In$_{2}$AlAs$_{2}$Bi (space group P3m1, #156) (at 3 GPa) was studied in PBEsol, where its V/N equals 27.8 Å³/atom.
Ta$_{3}$C$_{2}$Si (space group P6$_{3}$/mmc, #194) was studied in PET-OMAD-S (machine-learned potential), where its V/N equals 12.6 Å³/atom.
Measurements on unstrained AlAs (zincblende, F-43m) find a band gap of 2.13 eV (300 K, indirect). zinc-blende AlAs (space group F-43m) (+6.75% shear strain between [110] and [001]) was studied in HSE06@PBE, where its calculated band gap equals 1.68 eV.
Within PBEsol, CdZnO$_{2}$ (space group R3m, #160) (-0.5% biaxial strain in the (0001) plane) is found to have a V/N of 13.7 Å³/atom.
A 2D sheet of TaWS$_{3}$Se (-2% uniaxial strain in its plane, at right angles to a shortest lattice vector) was studied in PBEsol (remark: doubtful), where its work function φ equals 5.62 eV.
Measurements on MgAg2Cd (Fm-3m) find a volume of 18.29 Å³/atom (diffraction). Within LDA, MgAg$_{2}$Cd (space group Fm$\bar{3}$m, #225) is found to have a V/N of 17.1 Å³/atom.
NiAuSn8 (space group C222) (+1.5% uniaxial strain along [001]) was studied in PBE (remark: doubtful), where its E$_{strain}$ equals 1.517 meV per atom.
Within PBE, HfSnO$_{4}$ (space group P2$_{1}$/m, #11) (P21/m order with 40% unlike pairs) is found to have a calculated band gap of 2.95 eV.
Pt4GeSi3 (space group Pm) was studied in PBEsol, where its ρ equals 12.78 g/cm3, its mean nearest-neighbour (NN) spacing equals 2.431 Å, its length of lattice vector a equals 5.628 Å, its unit-cell parameter b equals 3.623 Å, its lattice parameter c equals 5.971 Å and its β (conventional cell) equals 90.17 deg.
Within MACE-MPA-0 (machine-learned potential), Fe$_{2}$PtNi (space group Cmmm, #65) (-1.5% biaxial strain in the (010) plane) is found to have an E$_{strain}$ of 4.129 meV per atom and a mean in-plane stress (negative in compression) of -3.556 GPa.
MnGa$_{4}$ (space group Im$\bar{3}$m, #229) (+1.5% uniaxial strain along [111]) was studied in PBE, where its magnetic moment equals 0.00 μB per atom.
Within LDA, SnGeSi$_{6}$ (space group P$\bar{4}$2m, #111) (remark: without LO-TO splitting) is found to have a top zone-centre optical mode of 471 1/cm.